First-principles data

* Cs2SnPbI6 in P4/mmm: GW (G0W0@PBE) computed E_gap 1.06 eV [experimental value: Cs2SnPbI6 (alloy, Pnma): band gap 1.35 eV (film, optical absorption onset)]
* Sr2CoSe3O9 in P-1, #2: PBE+U total magnetic moment per atom 0.00 μB/atom
* GeSiP2 in P3m1, #156: LDA (remark: doubtful) hole effective mass mh* harmonically averaged over directions 0.471 mₑ
* Si2GeO6 in C2, +2.4% biaxial strain in the (001) plane: PBEsol largest Ge–ligand distance in the first coordination shell 1.760 Å, out-of-plane strain ε⊥ for the (001) orientation -0.898 %
* C3Si5 in Cmm2, #35: SCAN cell volume per atom 12.2 Å3/atom
* SrLaFe4O7 in C2, #5: PBE+U computed gap between occupied and unoccupied bands at the sampled k-points (may overestimate the band gap, reported as 0 below 0.1 eV) 0.49 eV
* LaYSc2O6 in P4/mmm, #123: MS2 (remark: doubtful) hole effective mass mh* harmonically averaged over directions 0.963 mₑ
* W2Mo2S7Se in P3m1, at 2 GPa: r2SCAN+D3(BJ) computed E_gap 0.79 eV